Calculated properties

La3YO6 (R-3), Fe on Y's site; the study of a defect (r²SCAN, against HSE06's band edges); ΔE$_{f}$ of the defect at midgap under optimal growth conditions for its formation: 1.07 eV
Ta4Fe3 (P6/mmm); r2SCAN; formation energy from the elements: -0.07 eV per atom
cubic PbHfO3 (Pm-3m); HSE06; computed minimum direct energy gap: 3.50 eV; density: 10.21 g cm⁻³; energy relative to competing phases: 79 meV/atom [expt.: PbHfO3 (perovskite, Pbam): band gap 3.4 eV (optical measurement)]
tetragonal Ir$_{5}$FeMg$_{2}$B$_{2}$ (P4/mbm); r²SCAN+rVV10; mean atomic volume: 12.7 Å^3/atom
tetragonal MoW$_{8}$ (I4/mmm); r2SCAN; density: 18.24 g cm⁻³; energy relative to competing phases: 8 meV/atom; crystal binding energy relative to isolated atoms: 7.72 eV per atom; electronic density of states at the Fermi level N(E$_{F}$): 0.38 per eV per atom
trigonal AlW$_{2}$ (P-3m1); r2SCAN; shear modulus μ: 106 GPa; Young's modulus: 277 GPa
DyMg2Ru (Pnma); r2SCAN; formation energy from the elements: -0.19 eV per atom
monoclinic ordered Ta$_{0.5}$Nb$_{2.5}$C$_{2}$ (C2/m), neutral V$_\text{C}$ center, under carbon-rich conditions; r2SCAN; formation energy E$_{f}$: 1.58 eV